{"compound": "Li₉P₂N", "space_group": "#166", "system": "(10-10) plane strained biaxially by +1.5%", "method": "DFT-PBEsol", "lattice constant c [Å]": 13.49, "density [g/cm³]": 1.147, "mean distance to the nearest neighbour [Å]": 2.197, "shortest distance from Li to its first shell of neighbours [Å]": 1.922, "longest distance from Li to its first shell of neighbours [Å]": 2.677, "strain normal to the (10-10) plane [%]": -0.340}
{"compound": "Co3NiSi4", "space_group": "R3", "system": "+1% biaxial strain in the (11-20) plane", "method": "DFT-PBEsol", "lattice constant c [Å]": 7.726, "density [g/cm³]": 6.688, "mean distance to the nearest neighbour [Å]": 2.309, "shortest distance from Co to its first shell of neighbours [Å]": 2.294, "longest distance from Co to its first shell of neighbours [Å]": 2.758, "strain normal to the (11-20) plane [%]": -0.750}
{"compound": "BaZnCO₃F₂", "space_group": "#176", "system": "(10-10) plane strained biaxially by +3%", "method": "DFT-PBEsol", "lattice constant c [Å]": 10.07, "density [g/cm³]": 4.856, "mean distance to the nearest neighbour [Å]": 1.747, "shortest distance from Zn to its first shell of neighbours [Å]": 2.006, "longest distance from Zn to its first shell of neighbours [Å]": 2.032, "strain normal to the (10-10) plane [%]": -2.099, "experiment": "unstrained BaZnCO3F2 (P63/m): a = 4.852, c = 9.854 Å (diffraction)"}
{"compound": "MoPtS4", "space_group": "P-6m2", "system": "-0.8% uniaxial strain along [11-20]", "method": "PBE+D3(BJ)", "lattice constant c [Å]": 11.77, "density [g/cm³]": 6.510, "mean distance to the nearest neighbour [Å]": 2.414, "shortest distance from S to its first shell of neighbours [Å]": 2.409, "longest distance from S to its first shell of neighbours [Å]": 2.427, "mean transverse strain [%]": 0.257}
{"compound": "Fe₃Co₄", "space_group": "#166", "system": "under uniaxial strain of +2.4% in the [11-20] direction", "method": "DFT (LDA)", "lattice constant c [Å]": 40.80, "density [g/cm³]": 9.851, "mean distance to the nearest neighbour [Å]": 2.373, "shortest distance from Fe to its first shell of neighbours [Å]": 2.364, "longest distance from Fe to its first shell of neighbours [Å]": 2.440, "mean transverse strain [%]": -0.525}
{"compound": "ZrNbN₂", "space_group": "#187", "system": "under uniaxial strain of +1.5% in the [11-20] direction", "method": "DFT-PBE", "lattice constant c [Å]": 5.557, "density [g/cm³]": 7.685, "mean distance to the nearest neighbour [Å]": 2.229, "shortest distance from Zr to its first shell of neighbours [Å]": 2.285, "longest distance from Zr to its first shell of neighbours [Å]": 2.301, "mean transverse strain [%]": -0.349}
{"compound": "Nb5N6", "space_group": "P63/mcm", "system": "-1% biaxial strain in the (10-10) plane", "method": "DFT-PBE", "lattice constant c [Å]": 10.30, "density [g/cm³]": 7.506, "mean distance to the nearest neighbour [Å]": 2.140, "shortest distance from N to its first shell of neighbours [Å]": 2.126, "longest distance from N to its first shell of neighbours [Å]": 2.199, "strain normal to the (10-10) plane [%]": 0.694, "experiment": "unstrained Nb5N6 (P63/mcm): a = 5.193, c = 10.38 Å (diffraction)"}
{"compound": "ordered Bi₂PTe₂.₅Se₀.₅", "space_group": "#156", "system": "(10-10) plane strained biaxially by -1%", "method": "DFT-PBEsol", "lattice constant c [Å]": 22.68, "density [g/cm³]": 7.811, "mean distance to the nearest neighbour [Å]": 2.916, "shortest distance from P to its first shell of neighbours [Å]": 2.761, "longest distance from P to its first shell of neighbours [Å]": 2.880, "strain normal to the (10-10) plane [%]": 0.746}
{"compound": "HgZn₂PSb", "space_group": "#99", "method": "PBE+D3(BJ)", "remark": "doubtful", "lattice constant c [Å]": 7.889, "mean distance from the Sb site to its 5 nearest neighbours [Å]": 2.811}
{"compound": "ordered Ge₀.₁Si₀.₉", "space_group": "#119", "system": "under uniaxial strain of -0.8% in the [100] direction", "method": "DFT-PBEsol", "lattice constant c [Å]": 27.30, "density [g/cm³]": 2.674, "mean distance to the nearest neighbour [Å]": 2.353, "shortest distance from Ge to its first shell of neighbours [Å]": 2.380, "longest distance from Ge to its first shell of neighbours [Å]": 2.385, "mean transverse strain [%]": 0.174}
{"compound": "Ga₃NO₃", "space_group": "#176", "system": "(10-10) plane strained biaxially by +1.2%", "method": "DFT-PBEsol", "lattice constant c [Å]": 3.147, "density [g/cm³]": 4.869, "mean distance to the nearest neighbour [Å]": 1.859, "shortest distance from Ga to its first shell of neighbours [Å]": 1.831, "longest distance from Ga to its first shell of neighbours [Å]": 1.902, "strain normal to the (10-10) plane [%]": -1.249}
{"compound": "beta-Si3N4", "space_group": "P63/m", "system": "+0.5% biaxial strain in the (10-10) plane", "method": "DFT-PBEsol", "lattice constant c [Å]": 2.934, "density [g/cm³]": 3.132, "mean distance to the nearest neighbour [Å]": 1.744, "shortest distance from Si to its first shell of neighbours [Å]": 1.739, "longest distance from Si to its first shell of neighbours [Å]": 1.751, "strain normal to the (10-10) plane [%]": -0.380, "experiment": "unstrained Si3N4 (β, P63/m): a = 7.595, c = 2.902 Å (X-ray diffraction), density = 3.19 g/cm³ (x-ray diffraction)"}
{"compound": "SnF2", "space_group": "P41212", "system": "+0.8% uniaxial strain along [100]", "method": "DFT-PBE", "lattice constant c [Å]": 8.579, "density [g/cm³]": 4.327, "mean distance to the nearest neighbour [Å]": 2.119, "shortest distance from Sn to its first shell of neighbours [Å]": 2.119, "longest distance from Sn to its first shell of neighbours [Å]": 2.369, "mean transverse strain [%]": -0.272, "experiment": "unstrained SnF2 (monoclinic, C2/c): density = 4.78 g/cm³ (292 K)"}
{"compound": "wurtzite aluminium antimonide", "system": "(10-10) plane strained biaxially by -2%", "method": "DFT-PBE", "lattice constant c [Å]": 7.089, "density [g/cm³]": 4.198, "mean distance to the nearest neighbour [Å]": 2.669, "shortest distance from Al to its first shell of neighbours [Å]": 2.669, "longest distance from Al to its first shell of neighbours [Å]": 2.688, "strain normal to the (10-10) plane [%]": 1.304, "experiment": "unstrained AlSb (F-43m): density = 4.28 g/cm³"}
{"compound": "Pb₂SnTiO₆", "space_group": "#99", "system": "under uniaxial strain of -1% in the [100] direction", "method": "DFT-PBEsol", "lattice constant c [Å]": 4.195, "density [g/cm³]": 8.561, "mean distance to the nearest neighbour [Å]": 2.047, "shortest distance from O to its first shell of neighbours [Å]": 1.762, "longest distance from O to its first shell of neighbours [Å]": 2.175, "mean transverse strain [%]": 0.351}
{"compound": "LuAl3O6", "space_group": "R3", "system": "+0.75% biaxial strain in the (11-20) plane", "method": "DFT-PBE", "lattice constant c [Å]": 13.52, "density [g/cm³]": 5.854, "mean distance to the nearest neighbour [Å]": 1.922, "shortest distance from Lu to its first shell of neighbours [Å]": 2.136, "longest distance from Lu to its first shell of neighbours [Å]": 2.375, "strain normal to the (11-20) plane [%]": -0.534}
{"compound": "TaRu₂Al", "space_group": "#123", "system": "under uniaxial strain of +0.75% in the [100] direction", "method": "DFT-PBE", "lattice constant c [Å]": 6.083, "density [g/cm³]": 11.46, "mean distance to the nearest neighbour [Å]": 2.675, "shortest distance from Ru to its first shell of neighbours [Å]": 2.666, "longest distance from Ru to its first shell of neighbours [Å]": 3.140, "mean transverse strain [%]": -0.189}
{"compound": "Hf₂NbTiO₈", "space_group": "#111", "system": "(001) plane strained biaxially by +1.5%", "method": "DFT-PBEsol", "remark": "doubtful: the cells may be in different spin or electronic states, so their differences needn't come from the stated change", "lattice constant c [Å]": 4.901, "density [g/cm³]": 8.125, "mean distance to the nearest neighbour [Å]": 1.960, "shortest distance from Ti to its first shell of neighbours [Å]": 1.875, "longest distance from Ti to its first shell of neighbours [Å]": 1.875, "strain normal to the (001) plane [%]": -1.234}
{"compound": "TlInSSe", "space_group": "#123", "system": "(100) plane strained biaxially by +1.2%", "method": "DFT-PBE", "lattice constant c [Å]": 5.919, "density [g/cm³]": 6.914, "mean distance to the nearest neighbour [Å]": 2.955, "shortest distance from Se to its first shell of neighbours [Å]": 2.955, "longest distance from Se to its first shell of neighbours [Å]": 2.959, "strain normal to the (100) plane [%]": -1.260}
{"compound": "AuInSe₂", "space_group": "#156", "method": "DFT-PBE", "remark": "doubtful", "lattice constant c [Å]": 7.271}
{"compound": "silver indium ditelluride", "space_group": "#160", "system": "(11-20) plane strained biaxially by -1.6%", "method": "DFT-PBEsol", "lattice constant c [Å]": 19.03, "density [g/cm³]": 7.545, "mean distance to the nearest neighbour [Å]": 2.835, "shortest distance from Te to its first shell of neighbours [Å]": 2.759, "longest distance from Te to its first shell of neighbours [Å]": 2.975, "strain normal to the (11-20) plane [%]": 2.130, "experiment": "unstrained AgInTe2 (chalcopyrite, I-42d): density = 6.12 g/cm³ (X-ray)"}
{"compound": "tetragonal lead(II) titanate", "space_group": "#99", "system": "under uniaxial strain of +2.4% in the [100] direction", "method": "DFT-PBE", "lattice constant c [Å]": 4.671, "density [g/cm³]": 7.168, "mean distance to the nearest neighbour [Å]": 1.995, "shortest distance from O to its first shell of neighbours [Å]": 1.744, "longest distance from O to its first shell of neighbours [Å]": 2.024, "mean transverse strain [%]": -1.218, "experiment": "unstrained PbTiO3 (macedonite, tetragonal, P4mm): density = 7.82 g/cm³ (natural mineral); unstrained PbTiO3 (P4mm): a = 3.904, c = 4.157 Å (295 K, experimental ambient value quoted from Joseph et al.)"}
{"compound": "Ga₂CS", "space_group": "#156", "system": "(0001) plane strained biaxially by +3%", "method": "DFT-PBE", "lattice constant c [Å]": 6.157, "density [g/cm³]": 4.308, "strain normal to the (0001) plane [%]": -1.292}
{"compound": "Pt3NiAl4", "space_group": "R3", "system": "-1.5% uniaxial strain along [11-20]", "method": "DFT-PBE", "lattice constant c [Å]": 8.444, "density [g/cm³]": 10.96, "mean distance to the nearest neighbour [Å]": 2.531, "shortest distance from Pt to its first shell of neighbours [Å]": 2.514, "longest distance from Pt to its first shell of neighbours [Å]": 3.054, "mean transverse strain [%]": 0.497}